WTeO6 (P4/mmm) by SevenNet-0 (machine-learned potential) (remark: without LO-TO splitting) -> highest zone-center phonon 936 cm-1
Ag2CuO2 (No. 166) by PET-OMat-S (machine-learned potential) (remark: without LO-TO splitting) -> highest zone-center phonon 375 cm-1
indium nitride (InN) (No. 216) by PET-OMat-S+D3(BJ) (machine-learned potential) (remark: without LO-TO splitting) -> highest zone-center phonon 448 cm-1 [lab value: InN (F-43m): highest zone-centre phonon = 457 cm⁻¹ (film, Raman scattering)]
orthorhombic tridymite (silica) (No. 20), -0.8% axial strain in the [100] direction by PBE (remark: without LO-TO splitting) -> highest zone-center phonon 1215 cm-1 [lab value: unstrained SiO2 (rutile (stishovite), P42/mnm): highest zone-centre phonon = 967 cm⁻¹ (Raman scattering)]
4H-silicon carbide, under biaxial strain of +0.75% in the (0001) plane by MEAM (force field) (remark: without LO-TO splitting) -> highest zone-center phonon 1196 cm-1 [lab value: unstrained SiC (3C (zinc blende), F-43m): highest zone-centre phonon = 797.5 cm⁻¹ (292 K, FTIR reflectance)]
ordered Hf0.5Zr0.5N (No. 123) by SevenNet-0 (machine-learned potential) (remark: without LO-TO splitting) -> highest zone-center phonon 370 cm-1
BAl3N4 (No. 215) by PBE (remark: without LO-TO splitting) -> highest zone-center phonon 752 cm-1
Mg3Sb2P4 (No. 215) by MACE-MPA-0 (machine-learned potential) (remark: without LO-TO splitting) -> highest zone-center phonon 253 cm-1
tantalum disulfide (TaS2), 2D slab, biaxial in-plane strain ε = -2.4% by PBEsol (remark: without LO-TO splitting) -> highest zone-center phonon 401 cm-1
lanthanum yttrium oxide (LaYO3) (No. 164) by r²SCAN (remark: without LO-TO splitting) -> highest zone-center phonon 543 cm-1
Mg2Cd2S3Se (No. 65), under biaxial strain of -1% in the (010) plane by PBE (remark: without LO-TO splitting) -> highest zone-center phonon 294 cm-1
TiSi2O6 (C222), at 4 GPa by MACE-MPA-0 (machine-learned potential) (remark: without LO-TO splitting) -> highest zone-center phonon 1144 cm-1
D022 titanium trialuminide, -2.4% axial strain in the [110] direction by EAM (force field) (remark: doubtful: it relaxed to a cell whose proportions differ from the given one's by over 8%; without LO-TO splitting) -> highest zone-center phonon 289 cm-1
zinc blende gallium antimonide by LDA (remark: without LO-TO splitting) -> highest zone-center phonon 230 cm-1 [lab value: highest zone-centre phonon = 226 cm⁻¹ (by Raman scattering, on a bulk sample)]
Ga3PSb2 (No. 119), lattice parameters set to In3PSb2 values by r²SCAN (remark: without LO-TO splitting) -> highest zone-center phonon 255 cm-1
KNaZn2F6 (No. 225) by PET-OMAD-S (machine-learned potential) (remark: without LO-TO splitting) -> highest zone-center phonon 537 cm-1
Hg2STe (P3m1), +0.5% biaxial strain in the (0001) plane by Stillinger-Weber (force field) (remark: without LO-TO splitting) -> highest zone-center phonon 327 cm-1
MgCdZn2O4 (Pmm2) by LDA (remark: without LO-TO splitting) -> highest zone-center phonon 572 cm-1
ordered Ge0.625Si0.375 (No. 156), -3.6% strain along [0001], no Poisson relaxation by PET-OMat-S (machine-learned potential) (remark: without LO-TO splitting) -> highest zone-center phonon 473 cm-1
Ti2MoN3 (No. 164) by SevenNet-0 (machine-learned potential) (remark: without LO-TO splitting) -> highest zone-center phonon 486 cm-1
elpasolite CLLB by SevenNet-0 (machine-learned potential) (remark: without LO-TO splitting) -> highest zone-center phonon 165 cm-1
FeCuMn4O8 (No. 216) by CHGNet 0.3.0 (machine-learned potential) (remark: not the ground state; without LO-TO splitting) -> highest zone-center phonon 487 cm-1
CaMn2O3 (No. 65) by CHGNet 0.3.0 (machine-learned potential) (remark: without LO-TO splitting) -> highest zone-center phonon 474 cm-1
SbNbS4 (P-6m2), +2% biaxial strain in the (0001) plane by LDA (remark: without LO-TO splitting) -> highest zone-center phonon 365 cm-1
hcp iridium (No. 194), -3% biaxial strain in (0001), no Poisson relaxation by SevenNet-0 (machine-learned potential) (remark: without LO-TO splitting) -> highest zone-center phonon 143 cm-1
Au4Pb2P3Sb (Cm) by PET-MAD-S 1.6 (machine-learned potential) (remark: without LO-TO splitting) -> highest zone-center phonon 447 cm-1
MoSnS2Te2 (No. 44) by SevenNet-l3i5 (machine-learned potential) (remark: without LO-TO splitting) -> highest zone-center phonon 352 cm-1
PtNiAl2 (No. 123), under +1.12% shear between [010] and [001] by optB88-vdW (remark: without LO-TO splitting) -> highest zone-center phonon 371 cm-1
Ag6AlPb (No. 25) by MACE-MPA-0 (machine-learned potential) (remark: without LO-TO splitting) -> highest zone-center phonon 184 cm-1
SrVO2Se (P4/mmm) by PET-OMat-S (machine-learned potential) (remark: without LO-TO splitting) -> highest zone-center phonon 377 cm-1
SrTl (No. 221), under biaxial strain of +1.2% in the (001) plane by MACE-MPA-0 (machine-learned potential) (remark: without LO-TO splitting) -> highest zone-center phonon 80 cm-1
yttrium monosulfide (YS) (No. 225), lattice parameters set to YSe values by LDA (remark: without LO-TO splitting) -> highest zone-center phonon 238 cm-1